First-principles data

Calculations on RuAg4 (R-3m, no. 166) (constrained to the RuPt4 lattice) with HSE06 (remark: doubtful) yield a net moment of 0.28 μB per atom. Calculations on ordered BeCdZn0.5Hg0.5S3 (Cm, no. 8) (applied [100]–[010] shear of +2.25%) with LDA yield a calculated smallest direct gap of 1.133 eV. Calculations on LiH2N (P-421m, no. 113) with rev-vdW-DF2 yield an energy of formation of -0.52 eV per atom. In the lab, LiH2N (I-4) shows a formation enthalpy of -43.5 kcal/mol (298 K). With RPA@r²SCAN, we obtain for Ag2NaIrH6 (Fm-3m, no. 225) an energy of formation of 0.09 eV per atom. With HSE06, we obtain for ordered PbGeP0.5As1.5 (C2, no. 5) (constrained to the Cd2Ge2PAs3 lattice) a calculated band gap of 0.00 eV. With HSE06, we obtain for ScTiAuGa (P4mm, no. 99) an elastic constant C13 of 97.56 GPa, an elastic constant C33 of 170.5 GPa, an elastic constant C44 of 78.50 GPa, a Poisson's ratio (Hill average) of 0.314, a longitudinal speed of sound in a polycrystal of 4.585 km/s and a transverse speed of sound in a polycrystal of 2.389 km/s. Calculations on antiperovskite Ca3SnO (Pm-3m) (+1.5% biaxial strain in the (110) plane) with PET-OMat-S+D3(BJ) (machine-learned potential) (remark: without LO-TO splitting) yield a top optical phonon of 296 cm⁻¹. With HSE06, we obtain for YScIn2N4 (P2/m) a calculated band gap of 2.84 eV. Calculations on PdAuSn2 (P-3m1, no. 164) with r2SCAN (remark: doubtful) yield a mean Fermi velocity of 10.17 10⁵ m/s. Calculations on Au2CdSiS4 (I-42m, no. 121) with LDA yield a volume of 21.0 Å³ per atom. Calculations on ordered NbZr0.5Ti0.5N2 (P3m1, no. 156) with HSE06 yield a density of states within about 0.2 eV of the Fermi level of 0.222 states/eV per atom. With r²SCAN+D3(BJ), we obtain for α-SnO (P4/nmm, no. 129) (uniaxially strained by -1% along [110]) a density of states within about 0.2 eV of the Fermi level of 0.031 states/eV per atom, an energy relative to the unstrained cell of 1.043 meV/atom and a uniaxial stress, positive in tension of -1.927 GPa. With r2SCAN, we obtain for SnCd4Se4Te (R3m) (on the lattice of SnGe4Se4Te) a calculated band gap of 0.00 eV. Calculations on anatase TiO2 (I41/amd, no. 141) with HSE06 yield a calculated band gap of 3.62 eV. As measured, it has a band gap of 3.2 eV (anatase). Calculations on ordered Sn0.875Ge0.125 (I-42m, no. 121) with HSE06 yield a calculated band gap of 0.00 eV. With r2SCAN, we obtain for ReO3-type CaHfF6 an energy of formation of -4.14 eV per atom.